Calculations on hexagonal CrP (P6₃/mmc) with r²SCAN (remark: doubtful: the run may have ended in a false, metastable or unconverged electronic or spin state) yield a density of states within about 0.2 eV of the Fermi energy of 0.522 states/eV per atom and a mean Fermi speed of 3.926 10⁵ m/s. With GGA-PBEsol, we obtain for monoclinic ZrTaSi₄ (P2) a density of states within about 0.4 eV of the Fermi energy of 0.253 states/eV per atom. With LDA, we obtain for Zn3S2Se (P3m1) (+2.4% biaxial strain in the (11-20) plane, other dimensions held) a conduction-band effective mass of 0.11 mₑ. With r²SCAN, we obtain for zinc-blende CdSe (F4̄3m) a G_VRH of 15.38 GPa, a polycrystalline Young's modulus (Hill) of 42.00 GPa, an elastic constant C11 of 63.45 GPa, an elastic constant C12 of 46.23 GPa and an elastic constant C44 of 22.68 GPa. In the lab, CdSe (F-43m) shows a Young's modulus of 53 GPa (film, on GaSb (211)B substrate, nanoindentation). In the lab, CdSe (P63mc) shows a shear modulus of 15.29 GPa (polycrystal, 295 K, from pulse-echo speeds of sound). Calculations on Ta2NbWSe8 (P-1) with PET-MAD-S 1.6 (machine-learned potential) (remark: without LO-TO splitting) yield a highest optical phonon frequency at Γ of 261 1/cm. Calculations on monoclinic Al₈C₃Sn₃ (C2/m) with GGA-PBEsol yield an average volume per atom of 17.3 Å³/atom. With WC, we obtain for MoSiC2 (P-4m2) (+3% biaxial strain in the (001) plane) a density of states within about 0.2 eV of the Fermi energy of 0.661 states/eV per atom and a mean Fermi speed of 3.924 10⁵ m/s. Calculations on rhombohedral LiNO₃ (R3m) with GGA-PBE (remark: doubtful) yield a hole eff. mass (directional harmonic avg.) of 2.380 mₑ. With GGA-PBEsol, we obtain for trigonal Sn₇Ge₂Si₇ (P3m1) (3 GPa) a density of states within about 0.4 eV of the Fermi energy of 0.171 states/eV per atom. Calculations on cubic Y₃ScP₄ (Pm3̄m) with GGA-PBEsol yield a G_VRH of 63.25 GPa, a polycrystalline Young's modulus (Hill) of 154.8 GPa, an elastic constant C11 of 224.1 GPa, an elastic constant C12 of 28.07 GPa, an elastic constant C44 of 46.83 GPa and an isotropic Poisson ratio (VRH) of 0.224. Calculations on orthorhombic HfTiGe₂ (Cmmm) with vdW-DF-C09 yield a formation energy per atom of -0.52 eV atom⁻¹. With MACE-MPA-0+D3(BJ) (machine-learned potential), we obtain for Ba2ZrPbO6 (P4/mmm) an elastic constant C44 of 61.93 GPa, an isotropic Poisson ratio (VRH) of 0.272, a polycrystalline longitudinal sound velocity of 5.637 km/s, a polycrystalline shear wave velocity of 3.154 km/s and a Debye temperature from elastic wave velocities of 418.1 K. Calculations on Zr5CuPb3 (P63/mcm) (at 2 GPa) with GGA-PBE yield an average volume per atom of 21.7 Å³/atom. Calculations on cubic FePtPd₂ (Fm3̄m) (6 GPa) with r²SCAN yield a density of states within about 0.2 eV of the Fermi energy of 0.672 states/eV per atom, a mean Fermi speed of 3.404 10⁵ m/s, a spin polarisation in the vicinity of the Fermi level of -34.25 % and a largest local magnetic moment (spin contribution) of 3.470 μ_B. Calculations on tetragonal HfGeTiSiO₈ (I4̄m2) (10 GPa) with GGA-PBEsol yield a hole eff. mass (directional harmonic avg.) of 6.318 mₑ. Calculations on tetragonal IrCoAl₂ (P4/mmm) with MACE-MPA-0 (machine-learned potential) yield an average volume per atom of 12.7 Å³/atom.